First-principles data

Experimentally, FeSi2 (P4/mmm) has a volume of 12.47 Å³/atom (diffraction). GGA-PBEsol gives iron disilicide (FeSi₂) in P6/mmm (remark: doubtful) an atomic volume of 11.8 Å3/atom.
PET-OMAD-S (machine-learned potential) gives ordered Ge₀.₂₅Si₀.₇₅O₂ in Pmmm (under 5 GPa) an atomic volume of 8.1 Å3/atom.
GGA-PBE gives NaMo3Se3 in P63/m (-1.5% biaxial strain in the (11-20) plane) an atomic volume of 21.4 Å3/atom.
r²SCAN predicts that NbWTi2O8 in Cm has an atomic volume of 12.4 Å3/atom.
MACE-MPA-0 (machine-learned potential) predicts that CuCo2O4 in R3m (+2% uniaxial strain along [0001]) has an atomic volume of 10.1 Å3/atom.
PET-OMAD-S (machine-learned potential) gives ordered LiTa₀.₅Nb₀.₅O₃ in R3 an atomic volume of 10.5 Å3/atom.
GGA-PBE gives Li2CdZnP2 in R3m (-4.5% uniaxial strain along [1-100]) an atomic volume of 17.1 Å3/atom.
LDA gives Li₂Pb in Fd3̄m an atomic volume of 19.4 Å3/atom.
PBE+D3(BJ) gives Na4Au2CSe in Amm2 an atomic volume of 19.8 Å3/atom.
PBE+D3(BJ) predicts that S₃Se₃Sn₂V in P3m1 has an atomic volume of 22.1 Å3/atom.
MACE-MPA-0 (machine-learned potential) predicts that ordered Ge₀.₇₅Si₀.₂₅O₂ in C2/m has an atomic volume of 9.3 Å3/atom.
MACE-MPA-0 (machine-learned potential) predicts that Co₆MoNb in P6̄m2 (under 2.5 GPa) has an atomic volume of 11.7 Å3/atom.
r²SCAN gives VTiSi2 in Cmmm (-1.5% uniaxial strain along [001]) an atomic volume of 13.5 Å3/atom.
revPBE gives NiAuMg2 in P4/mmm (-1% biaxial strain in the (110) plane) an atomic volume of 16.5 Å3/atom.
GGA-PBE gives C₂NbSi in P6₃mc (uniaxial strain ∥ [112̄0]: -1.6%) an atomic volume of 12.3 Å3/atom.
PET-OMat-S (machine-learned potential) predicts that Al₄CuRu in P4/nmm (+1% isotropic strain within the (001) plane) has an atomic volume of 16.7 Å3/atom.
SCAN predicts that O₂PbSeZr in P4/mmm has an atomic volume of 18.9 Å3/atom.
MACE-MPA-0 (machine-learned potential) predicts that N₈Si₃Zr₃ in C2 has an atomic volume of 12.2 Å3/atom.
GGA-PBE gives Co₃GePdSi₃ in R3 (-1% isotropic strain within the (0001) plane) an atomic volume of 12.0 Å3/atom.
GGA-PBEsol predicts that GeSiTaZr in Pmm2 (-1% isotropic strain within the (010) plane) has an atomic volume of 16.8 Å3/atom.
GGA-PBEsol gives As₂CuIn₃Se₂ in P4̄m2 (uniaxial strain ∥ [110]: -1.5%) an atomic volume of 26.0 Å3/atom.
As measured, unstrained Li3N (P6/mmm) has a volume of 11.36 Å³/atom (diffraction). GGA-PBEsol predicts that alpha-trilithium nitride (+1.5% isotropic strain within the (101̄0) plane) has an atomic volume of 11.1 Å3/atom.
GGA-PBE gives Cl₃P₃Pb₂Ti₂ in P6̄m2 an atomic volume of 21.3 Å3/atom.
r²SCAN gives ordered Ta₀.₅Nb₀.₅Co₃ in P6̄m2 (uniaxial strain ∥ [0001]: -2.4%) an atomic volume of 11.6 Å3/atom.
GGA-PBEsol predicts that L21 AlCo₂Fe has an atomic volume of 11.2 Å3/atom.
GGA-PBE predicts that Al4Cr3C6 in R-3m has an atomic volume of 10.2 Å3/atom.
LDA gives CuMgP in Pnma an atomic volume of 14.1 Å3/atom.
EAM (force field) gives TaMo2 in I4/mmm an atomic volume of 16.3 Å3/atom.
GGA-PBEsol predicts that GeO₄Ti in Pmn2₁ has an atomic volume of 9.9 Å3/atom.
MACE-MPA-0 (machine-learned potential) gives SrPCl in I4mm an atomic volume of 29.2 Å3/atom.
Experiment gives unstrained SiO2 (C2221) a volume of 15.08 Å³/atom (diffraction). r²SCAN gives SiO2 in C2221 (-1.5% biaxial strain in the (100) plane) an atomic volume of 14.4 Å3/atom.
GGA-PBEsol gives Cd₃PbSe₂Te₂ in Cm an atomic volume of 31.9 Å3/atom.